First-principles data

LiZr2Zn3 (P4332) by DFT-r2SCAN => volume per atom 16.8 Å³/atom
TiW2Au (P42/mmc) by DFT-r2SCAN => volume per atom 16.1 Å³/atom
TaGe2 (I4/mmm) by DFT-r2SCAN => volume per atom 16.1 Å³/atom [measured: TaGe2 (P6222): volume = 15.79 Å³/atom (diffraction)]
V$_{14}$Mo$_{14}$O$_{76}$Te (P1, No. 1) by r2SCAN+rVV10 => volume per atom 13.1 Å³/atom
Mg$_2$Zr$_6$N$_9$ (Cmcm, No. 63) by DFT-r2SCAN => volume per atom 11.8 Å³/atom
sodium titanium phosphate (R-3c, No. 167) by DFT-HSE06 => volume per atom 12.7 Å³/atom
NaTi3Sb5 (P6/mmm) by r2SCAN+rVV10 => volume per atom 26.7 Å³/atom
Li$_2$CO$_3$·H$_2$O (C2/c, No. 15) by HSE06+D3 => volume per atom 8.9 Å³/atom
TaAg$_6$Al$_2$ (P4/nmm, No. 129) by DFT-r2SCAN => volume per atom 16.9 Å³/atom
TlSr$_2$La$_4$Hf$_{10}$Se$_6$S$_{20}$ (C2/m, No. 12) by DFT-r2SCAN => volume per atom 25.4 Å³/atom
MgAl$_2$SiC$_3$ (P2$_1$/c, No. 14) by HSEsol => volume per atom 11.4 Å³/atom
K$_2$BaLa$_2$Ti$_4$O$_{13}$ (I4/mmm, No. 139) by DFT-r2SCAN => volume per atom 13.1 Å³/atom
KSr$_2$Ti$_2$TaN$_6$ (P4/nmm, No. 129) by DFT-r2SCAN => volume per atom 15.3 Å³/atom
Sc3RuBr4 (P21/m) by r2SCAN+rVV10 => volume per atom 25.1 Å³/atom
zinc blende ZnS by r2SCAN+rVV10 => volume per atom 19.3 Å³/atom [measured: volume = 19.84 Å³/atom (diffraction)]
Bi$_7$AlSi$_8$O$_{28}$ (C2, No. 5) by B3LYP => volume per atom 13.6 Å³/atom
ReGe2 (Pnma) by DFT-r2SCAN => volume per atom 15.4 Å³/atom
TaMo$_2$B$_2$ (P4/mbm, No. 127) by DFT (LDA) => volume per atom 11.4 Å³/atom
CaAl$_2$C$_2$ (P-3m1, No. 164) by r2SCAN+rVV10 => volume per atom 12.9 Å³/atom
Hf$_{16}$AgC$_{12}$S$_8$ (R3m, No. 160) by DFT-r2SCAN => volume per atom 16.0 Å³/atom
Zr$_5$Sb$_4$ (P6$_3$/mcm, No. 193) by DFT-r2SCAN => volume per atom 22.2 Å³/atom
indium(III) selenide (R-3c, No. 167) by r2SCAN+rVV10 => volume per atom 25.5 Å³/atom [measured: In2Se3 (R-3m): volume = 27.85 Å³/atom (diffraction)]
KHf$_{20}$HTe$_8$ (P1, No. 1) by r2SCAN+rVV10 => volume per atom 24.5 Å³/atom
calcium thiosilicate (Pnma, No. 62) by DFT-HSE06 => volume per atom 24.9 Å³/atom
KLa6Hf10Se6S20 (C2/m) by DFT-r2SCAN => volume per atom 25.2 Å³/atom
NiRhBi$_4$ (Cm, No. 8) by r2SCAN+rVV10 => volume per atom 24.1 Å³/atom
Zr2MoAl3 (P63/mmc) by DFT-r2SCAN => volume per atom 17.9 Å³/atom
KSc$_{12}$Te$_{15}$ (P-62m, No. 189) by r2SCAN+rVV10 => volume per atom 29.7 Å³/atom
Cs4Rb2MgV2O8Te (P-3m1) by DFT-r2SCAN => volume per atom 26.4 Å³/atom
MoO3 (P-421c) by r2SCAN+U => volume per atom 13.3 Å³/atom [measured: MoO3 (Pnma): volume = 12.69 Å³/atom (diffraction)]
Sc$_5$Mg$_2$Hf$_2$Ga$_4$B$_{16}$ (R-3m, No. 166) by DFT-r2SCAN => volume per atom 11.3 Å³/atom
Sb$_3$AsI$_{12}$Br$_8$Cl$_{24}$ (P1, No. 1) by rev-vdW-DF2 => volume per atom 33.3 Å³/atom